Computed values

SnSi4Ge5 in I-4, +1.6% uniaxial strain along [001], other dimensions held | GLLB-SC | computed E_gap: 0.86 eV
rhombohedral MgNiTi2O6 in R3, at a pressure of 7.5 GPa | r²SCAN | computed E_gap: 2.37 eV
monoclinic Al7N2P3As2 in Cm | HSE06@PBE | computed E_gap: 1.65 eV
antiperovskite Co4N, constrained to the Mn4N lattice | GGA-PBE | computed E_gap: 0.00 eV
CdHgSe2 in P-4m2, at 2 GPa | B3LYP | computed E_gap: 1.09 eV
monoclinic Na3Y3Se5S in Cm, at a pressure of 2 GPa | GGA-PBEsol | computed E_gap: 1.67 eV
hexagonal BN in P-6m2 | GW (G0W0@PBE) | computed E_gap: 5.76 eV; vs observed: optical gap = 6.04 eV (deep-UV cryogenic micro-photoluminescence of the exciton)
HfWS4 in P-4m2 | rev-vdW-DF2 | computed E_gap: 0.00 eV
tetragonal Ba2TiSnO6 in P4/mmm | GW (G0W0@PBE) | computed E_gap: 2.91 eV
Pb3STe2 in Cmcm | r2SCAN+rVV10 | computed E_gap: 0.49 eV
tetragonal Mg2SnSiN4 in I-4, +1.5% strain applied along the [100] axis | GW (G0W0@PBE) | computed E_gap: 3.57 eV
Mo3O in P-31c | GGA-PBE | computed E_gap: 0.00 eV
rhombohedral HfTiC2 in R-3m | GGA-PBEsol | computed E_gap: 0.00 eV
cubic BAs | GW (G0W0@PBEsol) | computed E_gap: 1.76 eV; vs observed: band gap = 1.82 eV (cubic (zinc blende), single crystal, 300 K, UV-visible absorption)
trigonal V2SSe3 in P3m1, ε_biax = +2% in the (0001) plane, all other strains zero | LDA | computed E_gap: 0.00 eV
monoclinic GeSiO4 in P2_1/c | HSE06@PBE | computed E_gap: 4.96 eV
hexagonal VSSe in P-6m2, ε_biax = +2% in the (0001) plane, all other strains zero | LDA | computed E_gap: 0.00 eV
orthorhombic TiMo3S4Se4 in Pmm2, ε_biax = +3% in the (010) plane | r²SCAN | computed E_gap: 0.00 eV
Janus SnSSe in P3m1 | HSE06@PBE | computed E_gap: 1.40 eV; vs observed: SnSSe (alloy, P-3m1): band gap = 1.59 eV (nanostructure, diffuse reflectance)
GaP in R-3m | HSE06@PBE | computed E_gap: 1.40 eV; vs observed: GaP (phase not stated): band gap = 2.26 eV (indirect, p-type)
trigonal InGaAlAs3 in P3m1 | PBE0 | computed E_gap: 1.66 eV
orthorhombic Au4In7Sb in Amm2, at a pressure of 4 GPa | GGA-PBEsol | computed E_gap: 0.00 eV
hexagonal WS2 in P6_3/mmc, ε_biax = -1% in the (0001) plane | PBE0 | computed E_gap: 2.12 eV; vs observed: unstrained WS2 (2H, P63/mmc): band gap = 1.3 eV (indirect)
hexagonal ZrMo3N4 in P-6m2, P3m1 atomic arrangement with 6% mixed pairs | AM05 | computed E_gap: 0.00 eV